First-principles data

Compound	Symmetry	System	Functional	Remark	Top optical phonon [cm⁻¹]	experiment
cubic BaHfIrAl	F-43m	-	vdW-DF3-opt1	without LO-TO splitting	233	-
tetragonal Pt2Ag2Zn	I4/mmm	-	PET-OMat-S (machine-learned potential)	without LO-TO splitting	207	-
Ti3In5	Pmmm	-	MACE-MPA-0 (machine-learned potential)	without LO-TO splitting	196	-
monoclinic La3Bi6SbAs2	C2/m	under biaxial strain of +1% in the (010) plane, other dimensions fixed	DFT-r2SCAN	without LO-TO splitting	131	-
cubic FeCoAl2	Fm-3m	under 10 GPa pressure	DFT-r2SCAN	without LO-TO splitting	406	-
cubic TiTaNbIr	F-43m	-	DFT-r2SCAN	without LO-TO splitting	259	-
Nb2PtSi2	Immm	-	MACE-MPA-0 (machine-learned potential)	without LO-TO splitting	437	-
scheelite LuVO4	-	+1.2% equibiaxial strain in (110)	DFT-PBEsol	without LO-TO splitting	828	unstrained LuVO4 (I41/a): highest zone-centre phonon 830 cm⁻¹ (Raman)
tetragonal Al5P4As	I-4m2	uniaxial strain ε = -1.2% along [100]	DFT-PBEsol	without LO-TO splitting	471	-
trigonal Sc3GaAl2N6	P3m1	lattice parameters set to In3GaAl2N6 values	DFT-HSE06	without LO-TO splitting	764	-
orthorhombic Cs3Au2Br	Immm	under 1 GPa pressure	DFT-r2SCAN	without LO-TO splitting	93	-
orthorhombic HfIrCu	Cmcm	+1.6% equibiaxial strain in (010)	DFT-HSE06	without LO-TO splitting	217	-
hexagonal Al5Zn	P-6m2	-	DFT-HSE06	without LO-TO splitting	307	-
tetragonal ZrVPb	I4/mmm	lattice parameters set to ZrVSb values	DFT-r2SCAN	without LO-TO splitting	280	-
cubic Na3BiS4	I-43m	-	PET-MAD-S 1.6+D3(BJ) (machine-learned potential)	without LO-TO splitting	333	-
tetragonal FrRbK2OI2	I4mm	-	r2SCAN+D3(BJ)-ATM	without LO-TO splitting	270	-
rhombohedral SnS2	R-3m	-	rVV10	without LO-TO splitting	330	SnS2 (P-3m1): highest zone-centre phonon 339 cm⁻¹ (single crystal, room-temperature far-infrared reflectivity)
cotunnite HfO2	-	-2.4% equibiaxial strain in (001)	DFT-PBEsol	without LO-TO splitting	705	unstrained HfO2 (monoclinic, P21/c): highest zone-centre phonon 774 cm⁻¹ (highest Raman-active mode, Raman spectroscopy)
tetragonal BaInAu2Zn	I-4m2	-	DFT-HSE06	without LO-TO splitting	131	-
wurtzite GaN	P63mc	+3% biaxial strain in the (10-10) plane, other dimensions held	GAM	without LO-TO splitting	585	unstrained GaN (P63mc): highest zone-centre phonon 692 cm⁻¹ (300 K, inelastic x-ray scattering)
Ag8SF6	R-3	+1% biaxial strain in the (10-10) plane	DFT-r2SCAN	without LO-TO splitting	354	-
monoclinic Li2In2TeSe3	C2	-	DFT-r2SCAN	without LO-TO splitting	336	-
α-Rh2As	-	-	DFT-r2SCAN	without LO-TO splitting	243	-
cubic perovskite RbMgCl3	-	-	PBEsol+D3	without LO-TO splitting	292	-